formula	symmetry	system	method	atomic volume [Å^3/atom]	experimental value
tetragonal Ca4Cu8SiGeAs6	I-42m	-	r²SCAN	17	-
cubic ZrPdAuIn	F-43m	-	optB88-vdW	19	-
Sr3Mg2P4	C2/m	+1% biaxial strain in the (100) plane	GGA-PBEsol	24	-
orthorhombic Hg3GeS2Se2	Cmmm	-	r²SCAN	22	-
rhombohedral Fe6Si	R-3m	spin-restricted	r²SCAN	10	-
orthorhombic bromine (Br)	Cmce	-	LDA	28	volume = 32.57 Å³/atom (123 K, diffraction)
Mg5OSe4	Immm	-	MACE-MPA-0 (machine-learned potential)	19	-
rhombohedral Fr3Rb2AgSbP	R3m	-	PET-MAD-S 1.6 (machine-learned potential)	41	-
Ba3InO4F	I4/mcm	-	SevenNet-l3i5 (machine-learned potential)	19	-
orthorhombic MgCu2TiTe4	Fmm2	-	r²SCAN	29	-
ZrNb5C4	P3m1	-	PET-OMAD-S (machine-learned potential)	14	-
trigonal Ti3Ta3C4	P3m1	-	optPBE-vdW	13	-